DFT results

crystal & space group & system & functional & remark & result & lab value \\
\hline
Si & Ia$\bar{3}$ & - & EDIP (force field) & - & volume per atom 19 Å³ per atom & volume 18.26 Å³/atom (diffraction) \\
AlIn$_5$P$_2$As$_4$ & Pm & biaxially strained by -0.8% in the (001) plane & PBE & - & E$_{strained}$ − E$_{unstrained}$ 1.258 meV/atom; average of the two in-plane principal stresses (tension taken as positive) -0.940 GPa & - \\
Nb$_3$VTa$_2$C$_6$ & C2/m & biaxially strained by +2.25% in the (100) plane & r2SCAN & - & lattice constant a 13.58 Å; unit cell dimension b 3.206 Å; c 6.404 Å; theoretical density 9.354 g cm⁻³; average nearest-neighbor distance 2.174 Å; minimum distance from V to its nearest neighbors 2.172 Å & - \\
antifluorite Mg2Sn & Fm-3m & - & r2SCAN & - & E$_{form}$ -0.3 eV atom⁻¹ & formation enthalpy -80.5 kJ/mol (CaF2 type (C1), 298 K) \\
AlGaO$_3$ & R3c & biaxially strained by -0.75% in the (10$\bar{1}$0) plane & PBE0@PBE & - & theoretical smallest valence-to-conduction band gap at the same k-point 6.602 eV & AlGaO3 (alloy, R-3c): band gap 6.45 eV (film, XPS energy-loss onset) \\
Cr$_2$HfN$_3$ & I4/mmm & - & MACE-MPA-0 (machine-learned potential) & - & volume per atom 10 Å³ per atom & - \\
wurtzite ZnSe & - & - & PBE & - & B$_0$ 57 GPa & ZnSe (F-43m): bulk modulus 64.57 GPa \\
AuRbSe & Cmcm & (001) biaxial strain, ε$_∥$ = +4.5%, ε$_⊥$ = 0 & WC+SOC & - & theoretical smallest valence-to-conduction band gap at the same k-point 1.825 eV & - \\
TaNb3S8 & P2/m & -1.5% biaxial strain in the (001) plane & PBE & - & theoretical band gap 0.0 eV & - \\
SiGe$_7$ & Pmm2 & - & PBE & - & volume per atom 23 Å³ per atom & - \\
Ca$_4$SbAs & I4mm & - & PBE+D3 & - & frequency of the lowest Γ-point optical mode (negative values denote imaginary frequencies) 78.84 cm⁻¹ & - \\
L10 GaMn & P4/mmm & biaxially strained by +1% in the (001) plane & PBEsol & - & net magnetic moment μ 1.2 μB per atom & - \\
TiHfSi$_2$O$_8$ & Immm & - & PBE & - & harmonic mean of the directional hole effective masses 1.932 m_0 & - \\
Tl$_3$ClBr$_2$ & P$\bar{6}$m2 & - & PBE & - & B$_0$ 17 GPa & - \\
CuSbS$_2$ & Pnma & - & LDA & - & harmonic mean of the directional hole effective masses 3.015 m_0 & - \\
Sb$_4$S$_3$SeTe$_2$ & - & freestanding sheet & PBEsol & - & lattice constant a 4.015 Å; unit cell dimension b 6.941 Å; average nearest-neighbor distance 2.766 Å; thickness d from the bottommost to the topmost atom 6.946 Å; minimum distance from S to its nearest neighbors 2.643 Å; distance from S to its farthest first-shell neighbor 2.993 Å & - \\
Fe$_3$Mn & C2/m & biaxially strained by -1% in the (001) plane & PBE & doubtful & volume per atom 11 Å³ per atom & - \\
LiNaS$_2$ & P6$_3$/mmc & - & PBEsol & - & effective mass of electrons 0.37 m_0 & - \\
Sn$_7$Si & Cm & biaxially strained by +1.5% in the (001) plane & r2SCAN+D3(BJ) & - & DOS within ~0.2 eV of E$_F$ 0.049 states/eV per atom & - \\
TaSi2C3 & P3m1 & +0.5% biaxial strain in the (0001) plane & r2SCAN & - & DOS within ~0.2 eV of E$_F$ 0.333 states/eV per atom & - \\
TiHf$_2$S$_6$ & - & freestanding sheet & PW91 & - & theoretical band gap 0.6 eV & - \\
Al$_2$SeS & P3m1 & pressurized to 4.5 GPa & PBE+D3(BJ) & - & lattice constant a 3.555 Å; c 15.12 Å; theoretical density 3.312 g cm⁻³; average nearest-neighbor distance 2.347 Å; mean distance between the aluminum site and the 4 closest atoms 2.391 Å & - \\
tetragonal SiS$_2$ & - & (001) biaxial strain, ε$_∥$ = +1.6%, ε$_⊥$ = 0 & PBE & - & total (electronic + ionic) dielectric constant 7 & - \\
Co$_{21}$Cr$_2$B$_6$ & Fm$\bar{3}$m & - & PBE & - & volume per atom 10 Å³ per atom & - \\
GaIn$_3$Te$_3$Se & Immm & - & PET-OMAD-S (machine-learned potential) & - & frequency of the lowest Γ-point optical mode (negative values denote imaginary frequencies) -71.81 cm⁻¹ & - \\
B7N4P3 & R3m & +1.5% biaxial strain in the (0001) plane & GFN1-xTB (tight binding) & - & volume per atom 9 Å³ per atom & - \\
TaYO$_4$ & Pmma & - & PET-OMAD-S (machine-learned potential) & - & volume per atom 22 Å³ per atom & TaYO4 (P2/c): volume 12.22 Å³/atom (diffraction) \\
GeS & - & freestanding sheet & PBE & - & average nearest-neighbor distance 2.424 Å; thickness d from the bottommost to the topmost atom 2.563 Å; lattice constant a 3.655 Å; mean distance between the sulfur site and the 3 closest atoms 2.453 Å & - \\
Ni$_3$TiGeSi$_3$ & Pm & (001) biaxial strain, ε$_∥$ = +4.5%, ε$_⊥$ = 0 & PBE & - & average nearest-neighbor distance 2.417 Å; minimum distance from Ge to its nearest neighbors 2.429 Å; distance from Ge to its farthest first-shell neighbor 2.918 Å & - \\
SnC & R3m & (0001) biaxial strain, ε$_∥$ = +1.5%, ε$_⊥$ = 0 & r2SCAN & - & effective mass of electrons 0.06 m_0 & - \\
CdSnO$_2$ & Cm & biaxially strained by -0.5% in the (010) plane & rev-vdW-DF2 & - & lattice constant a 4.726 Å; unit cell dimension b 4.653 Å; c 11.31 Å; theoretical density 7.040 g cm⁻³; average nearest-neighbor distance 2.248 Å; minimum distance from Sn to its nearest neighbors 2.168 Å & - \\
MoW$_3$O$_{12}$ & P4 & - & PBEsol & doubtful & effective mass of electrons 0.23 m_0 & - \\